DFT results

HfZr2GeO8 (Amm2), at 4.5 GPa by PBE0@PBE → calculated Eg^dir 5.120 eV
ε-GaTe (P-6m2) by GW (G₀W₀@PBEsol) → calculated Eg^dir 1.134 eV [measured: GaTe (P63/mmc): smallest direct gap 1.45 eV (film, optical transmission)]
Ag2GaAlO4 (C2/m), at 15 GPa by PBE+D3(BJ) → calculated Eg^dir 1.601 eV
Sc4InN5 (I4/m), +2% biaxial strain in the (001) plane by DFT (PBEsol) → calculated Eg^dir 1.604 eV
AlB3N4 (P3m1), +1% biaxial strain in the (11-20) plane by HSE06 hybrid DFT → calculated Eg^dir 6.169 eV
BiAsN2F2, 2D form by HSE06+D3(BJ) → calculated Eg^dir 3.504 eV
ScLaO3 (R32) by HSE06 hybrid DFT → calculated Eg^dir 5.675 eV [measured: ScLaO3 (Pnma): band gap 6.0 eV (onset of optical conductivity)]
SnGe2C3 (Imm2), on the lattice of SnSi2C3 by PBE0 → calculated Eg^dir 3.136 eV
GeSiO4 (Pmmm), on the lattice of SnSiO4 by HSE06@PBE → calculated Eg^dir 2.403 eV
Ba2LaTaO6 (R-3), +4.5% biaxial strain in the (0001) plane, other dimensions held by r2SCAN meta-GGA → calculated Eg^dir 3.790 eV
HfO2 (Pca21) by GLLB-SC → calculated Eg^dir 7.708 eV [measured: HfO2 (phase not stated): smallest direct gap 5.9 eV]
AgInCl4 (C2/m), +0.75% biaxial strain in the (100) plane by HSE06 hybrid DFT → calculated Eg^dir 2.737 eV